Simulation summary

crystal & symmetry & case & method & remark & result & expt. \\
\hline
wolframite-type WMnO4 & - & - & rev-vdW-DF2 & - & lattice constant a 4.736 Å; lattice constant b 5.738 Å; lattice constant c 4.995 Å; cell angle β 91.03 degrees & a = 4.83, b = 5.76, c = 4.998 Å (300 K, neutron powder diffraction, on the paper's own axes) \\
Gd4GaSbS9 & Aea2 & - & vdW-DF2 & - & formation energy -1.69 eV/atom & - \\
Pr-Ni compound PrNi5 & P6/mmm, No. 191 & - & optB86b-vdW & - & formation energy -0.28 eV/atom & formation enthalpy -161 kJ/mol (298 K, uses interpolated dissolution enthalpy for Pr, aluminium solution calorimetry) \\
M'-TaYO4 & P2/c, No. 13 & single point on the r2SCAN geometry & mBJ & - & calculated band gap 5.31 eV & optical gap 5.1 eV (at an unstated temperature, from absorption and luminescence, on a powder) \\
Th3P4-type La3Se4 & - & - & r2SCAN+D3 & - & formation energy -2.34 eV/atom & formation enthalpy -1340 kJ/mol (298 K) \\
VMoO5 (vanadium molybdenum oxide) & P4/n, No. 85 & structure optimized with r2SCAN+rVV10+U & mBJ & - & calculated least direct gap 2.61 eV & optical gap 0.9 eV (direct allowed extrapolation, lower of two edges, photoacoustic spectroscopy) \\
δ-MoN & P63mc, No. 186 & - & vdW-DF-cx & - & calculated band gap 0.00 eV & band gap 0 eV (hexagonal, ordered, a metal, no gap) \\
monazite-type CrSrO4 & - & - & DFT-r2SCAN & - & formation energy -2.54 eV/atom & formation enthalpy -1435 kJ/mol (monoclinic) \\
cubic BaF2 & Fm-3m, No. 225 & - & DFT-PBE & - & calculated band gap 6.72 eV & band gap 10.5 eV \\
B19 PtTi & - & - & optB88-vdW & - & magnetic moment 0.00 μB/atom & - \\
CdCl2 & R-3m & - & r2SCANh & - & calculated least direct gap 5.11 eV & band gap 6.4 eV (single crystal, near-normal-incidence reflectance) \\
CuSe3Br & Pmna, No. 53 & - & revPBE+D3 & - & bulk modulus 30 GPa & - \\
auricupride (AuCu3) & - & - & rVV10 & - & formation energy -0.02 eV/atom & formation enthalpy -29 kJ/mol (320 K) \\
zinc-blende CuCl & - & single point on the r2SCAN geometry & DFT-HSE06 & - & calculated least direct gap 2.41 eV & band gap 3.4 eV (direct) \\
wurtzite ZnS & P63mc, No. 186 & single point on the r2SCAN geometry & HSE06 with spin-orbit coupling & - & calculated least direct gap 3.42 eV & band gap 3.91 eV (2H, 2 K, gap at Gamma) \\
CdCl2-type NiCl2 & R-3m & - & DFT (LDA) & - & lattice constant a 3.371 Å; lattice constant c 16.302 Å & a = 3.483 Å (CdCl2 type) \\
alpha-CaB4O7 & - & - & vdW-DF-cx & - & volume 9.9 Å³/atom & - \\
CrF2 (chromium fluoride) & P21/c, No. 14 & - & DFT-PBEsol & in its own antiferromagnetic order & magnetic moment 0.00 μB/atom & - \\
hexagonal Pd2Ge & - & - & PBE+D3 & - & lattice constant a 6.760 Å; lattice constant c 3.367 Å & a = 6.712, c = 3.408 Å (Fe2P type) \\
zircon VLuO4 & - & - & HSE06+D3 & the highest polar mode's & TO phonon at Γ 849 cm⁻¹ & - \\
HgSb4S8 & C2/c, No. 15 & - & DFT-r2SCAN & - & lattice constant a 22.089 Å; lattice constant b 4.039 Å; lattice constant c 30.504 Å; cell angle β 103.86 degrees & - \\
DyNiSb & F-43m & - & r2SCAN0 & - & formation energy -1.11 eV/atom & - \\
SmAlO3 & Pnma & - & revPBE+D3 & - & elastic constant C33 376 GPa; elastic constant C44 140 GPa; elastic constant C66 143 GPa & - \\
InHg7S6Cl5 & P-1, No. 2 & after r2SCAN+rVV10 structural relaxation & DFT-HSE06 & - & calculated band gap 2.51 eV & InHg7S6Cl5 (triclinic): band gap 2.54 eV \\